Calculated properties

Hf3AlC (#221); AM05+SOC; average DOS within approximately ±0.2 eV of the Fermi level: 0.510 states/eV per atom
ZrGeN2 (R-3m); PET-OMat-S (machine-learned potential); K0: 138 GPa
Hf4CN2 (#119), biaxially strained by -1.6% in the (100) plane; PBEsol; c: 8.960 Å; density ρ: 13.75 g/cm3; mean nearest-neighbor separation: 2.193 Å; distance from nitrogen to the closest atom in its first coordination shell: 2.149 Å; largest N–ligand distance in the first coordination shell: 2.289 Å; lattice strain perpendicular to the (100) planes: 1.373 %
Ge2N2O (Cmc21), +2% biaxial strain in the (001) plane; PBE; cell length a: 9.649 Å; cell length b: 5.966 Å; c: 5.168 Å; density ρ: 4.225 g/cm3; mean nearest-neighbor separation: 1.822 Å; distance from germanium to the closest atom in its first coordination shell: 1.802 Å [expt.: Ge2N2O (Cmc21): a = 9.312, b = 5.755, c = 5.105 Å (diffraction, on the paper's own axes)]
Sr5CoSn3O12 (#8); PBE+U; total magnetic moment per atom: 0.14 μB per atom
LuAuSn (#186), pressurized to 3 GPa; PBEsol; cell length a: 4.564 Å; c: 7.113 Å; density ρ: 12.70 g/cm3; mean nearest-neighbor separation: 2.790 Å; distance from tin to the closest atom in its first coordination shell: 2.732 Å; largest Sn–ligand distance in the first coordination shell: 3.277 Å
CdInAlO4 (R3m), +1.5% biaxial strain in the (0001) plane; PBEsol (remark: doubtful); ⟨ε∞⟩: 4.641; mean long-wavelength refractive index: 2.154
ZrTiCu2 (#38), biaxially strained by -1.6% in the (100) plane; PBEsol; cell length a: 4.102 Å; cell length b: 2.974 Å; c: 10.05 Å; density ρ: 7.214 g/cm3; mean nearest-neighbor separation: 2.582 Å; distance from zirconium to the closest atom in its first coordination shell: 2.683 Å
ZrCrN2 (#164), in the ZrMoN2 lattice; HSE06; calculated band gap: 0.00 eV
NiAuSn8 (C222); PBEsol; mean atomic volume: 23.5 A^3/atom
CsRb2Mn2F9 (#194); r2SCAN; calculated gap between occupied and unoccupied bands at the sampled k-points (may overestimate the band gap, reported as 0 below 0.1 eV): 0.19 eV
InGaAsSb (#160), biaxially strained by +2% in the (10-10) plane; MACE-MPA-0 (machine-learned potential); mean atomic volume: 30.9 A^3/atom
calcium zirconium trioxide (#148); rigid-ion Morse (force field); mean atomic volume: 13.9 A^3/atom [expt.: CaZrO3 (Pm-3m): volume 12.99 Å³/atom (diffraction)]
TiMo3N2 (#44); AM05; average DOS within approximately ±0.2 eV of the Fermi level: 0.386 states/eV per atom
NaAuZnO2 (#107), pressurized to 7.5 GPa; PBE+D3(BJ); average DOS within approximately ±0.2 eV of the Fermi level: 0.135 states/eV per atom
PZT 60/40 (#160), under biaxial strain of +2.4% in the (0001) plane, other dimensions fixed; PBE; E_strain: 13.26 meV per atom; direction-averaged in-plane stress σip (positive for tension): 6.219 GPa